{"formula": "YPtSb(110) surface", "sg": "No. 216", "case": "9.2 Å thick", "xc": "DFT-PBE", "vacuum work function [eV]": 3.57}
{"formula": "Ge₄Si(100) surface", "sg": "No. 12", "case": "11.6 Å slab, dangling bonds saturated with H", "xc": "HSE06@PBE", "theoretical electronic band gap [eV]": 1.47, "experiment": "bulk Ge0.8Si0.2 (alloy, Fd-3m): band gap = 0.86 eV (single crystal)"}
{"formula": "TiNbSi₄(100) surface", "sg": "No. 51", "case": "7.1 Å thick", "xc": "DFT-r2SCAN", "theoretical electronic band gap [eV]": 0.00}
{"formula": "B1 MgS(001) surface", "case": "10.4 Å thick", "xc": "PW91", "theoretical lowest direct band-gap energy E_dir [eV]": 3.228}
{"formula": "Hf₂ZrTiO₈", "sg": "No. 82", "case": "neutral titanium vacancy defect (VTi), 48-site supercell, all Δμ = 0 relative to the elemental phases", "xc": "DFT-PBEsol", "defect formation enthalpy ΔHf [eV]": 15.41}
{"formula": "MoReNi₄(100) surface", "sg": "No. 12", "case": "15.3 Å thick", "xc": "DFT-PBE", "vacuum work function [eV]": 5.10}
{"formula": "TaNbVN₃", "sg": "No. 174", "xc": "DFT-PBEsol", "cell length a [angstrom]": 5.083, "lattice parameter c [angstrom]": 2.810, "ρ [g/cm^3]": 9.688, "mean NN distance [angstrom]": 2.042, "average distance from N to its 5 nearest neighbors [angstrom]": 2.082}
{"formula": "In3Ga9Te2SeS9", "sg": "P31m", "xc": "MACE-MPA-0+D3(BJ) (machine-learned potential)", "incompressibility [GPa]": 32}
{"formula": "demicheleite-(I) (BiSI)", "case": "neutral antisite bismuth on the sulfur sublattice (BiS), 24-site supercell, all Δμ = 0 relative to the elemental phases", "xc": "PBE+D3(BJ)", "defect formation enthalpy ΔHf [eV]": 2.07}
{"formula": "KAg3H2N2", "sg": "R3m", "xc": "DFT-PBE", "remark": "doubtful", "density of states N(E) averaged over approximately EF ± 0.4 eV [states/eV per atom]": 0.250}
{"formula": "HfZrO₄(010) surface", "sg": "No. 7", "case": "10.1 Å thick", "xc": "DFT (LDA)", "IP [eV]": 7.21}
{"formula": "NbSiC₂", "sg": "No. 186", "case": "tantalum substitutional on niobium (TaNb) (site 2 of 2), with 25% tantalum", "xc": "BLYP", "density of states N(E) averaged over approximately EF ± 0.4 eV [states/eV per atom]": 0.406}
{"formula": "rock salt MgO(001) surface", "case": "6.3 Å thick", "xc": "DFT-r2SCAN", "IP [eV]": 5.45, "experiment": "MgO (Fm-3m): ionisation energy = 9.1 eV (UPS)"}
{"formula": "beta-Si3N4", "sg": "P63/m", "case": "(0001) surface, 4.4 Å film", "xc": "HSE06@PBE", "theoretical lowest direct band-gap energy E_dir [eV]": 2.753, "experiment": "bulk Si3N4 (Fd-3m): band gap = 5.05 eV"}
{"formula": "InGaSSe", "sg": "No. 160", "case": "two-dimensional crystal, thickness of 3 layers", "xc": "HSE06@PBE", "theoretical lowest direct band-gap energy E_dir [eV]": 1.483}
{"formula": "Na2PtH6", "sg": "Fm-3m", "case": "(110) surface, 5.1 Å film", "xc": "TPSS", "IP [eV]": 6.32}
{"formula": "Ga₂AlAs₃(010) surface", "sg": "No. 44", "case": "6.0 Å thick", "xc": "DFT-r2SCAN", "remark": "doubtful: it includes the strain energy of another functional's geometry", "E_surf [J/m2]": 0.76}
{"formula": "Cu2Sb-type MnAlGe(100) surface", "case": "9.6 Å thick", "xc": "rVV10", "density of states N(E) averaged over approximately EF ± 0.2 eV [states/eV per atom]": 0.568, "spin polarization near EF [%]": -15.62, "highest spin magnetic moment among all atomic sites [Bohr magnetons]": 2.471}
{"formula": "CdO", "sg": "Fm-3m", "case": "(110) surface, 5.0 Å film", "xc": "r2SCAN+rVV10", "remark": "doubtful: it includes the strain energy of another functional's geometry", "E_surf [J/m2]": 1.76, "experiment": "CdO (Fm-3m): mean surface energy = 0.5 J/m² (rough surface enthalpy from heat of dissolution of powder, heat of solution calorimetry)"}
{"formula": "vacancy-ordered double perovskite Cs₂SnCl₆", "xc": "HSE06@PBE", "theoretical electronic band gap [eV]": 4.04, "experiment": "band gap = 3.9 eV (vacancy-ordered double perovskite)"}
{"formula": "Mg₃Zn₄O₇", "sg": "No. 160", "xc": "DFT-PBE", "cell length a [angstrom]": 3.269, "lattice parameter c [angstrom]": 55.84}
{"formula": "HfSSe", "case": "sheet", "xc": "SCAN", "electron affinity χ [eV]": 5.16}
{"formula": "Bi2InSbS2Te4", "sg": "Pm", "case": "sheet, 1 layer", "xc": "PBE+D3(BJ)", "remark": "doubtful", "electron affinity χ [eV]": 4.36}
{"formula": "delta-Pd₂Al₃", "case": "gallium substitutional on aluminum (GaAl) (6-fold site), substituted fraction x = 1/18", "xc": "DFT-r2SCAN", "substitutional energy [eV]": 0.48}
{"formula": "B2 TiZn(110) surface", "case": "13.1 Å thick", "xc": "DFT-PBEsol", "E_surf [J/m2]": 2.10}
{"formula": "ZrTi₃Si₈", "sg": "No. 8", "case": "neutral antisite zirconium on the titanium sublattice (ZrTi) (site 1 of 2), 24-site supercell", "xc": "DFT-PBE", "density of states N(E) averaged over approximately EF ± 0.4 eV [states/eV per atom]": 0.268}
{"formula": "umangite (Cu₃Se₂)", "xc": "DFT-PBE", "cell length a [angstrom]": 6.389, "lattice parameter c [angstrom]": 4.374, "ρ [g/cm^3]": 6.483, "mean NN distance [angstrom]": 2.463, "shortest interatomic distance [angstrom]": 2.442, "experiment": "a = 6.402, c = 4.276 Å (umangite, tetragonal), density = 6.604 g/cm³ (umangite, X-ray density)"}
{"formula": "Pb₂SnBr₂I₄", "sg": "No. 156", "case": "sulfur substitutional on bromine (SBr) (next to 3 Pb), substituted fraction x = 1/8", "xc": "PBE+D3(BJ)", "net spin magnetisation per cell [Bohr magnetons]": 0.965, "highest spin magnetic moment among all atomic sites [Bohr magnetons]": 0.218}
{"formula": "Ba₂HfO₄(001) surface", "sg": "No. 139", "case": "20.3 Å thick", "xc": "HSE06@PBE", "electron affinity χ [eV]": 0.83}
{"formula": "GeSi₅N₈", "sg": "No. 82", "case": "neutral silicon vacancy defect (VSi) (site 2 of 2), 28-site supercell", "xc": "DFT-PBE", "net spin magnetisation per cell [Bohr magnetons]": 4, "highest spin magnetic moment among all atomic sites [Bohr magnetons]": 0.411}
{"formula": "ZrTiSi₄", "sg": "No. 22", "case": "scandium substitutional on zirconium (ScZr), substituted fraction x = 1/6", "xc": "DFT-PBE", "substitutional energy [eV]": 0.58}
{"formula": "Sb₂Se₃", "case": "two-dimensional crystal", "xc": "DFT-r2SCAN", "electron affinity χ [eV]": 4.41}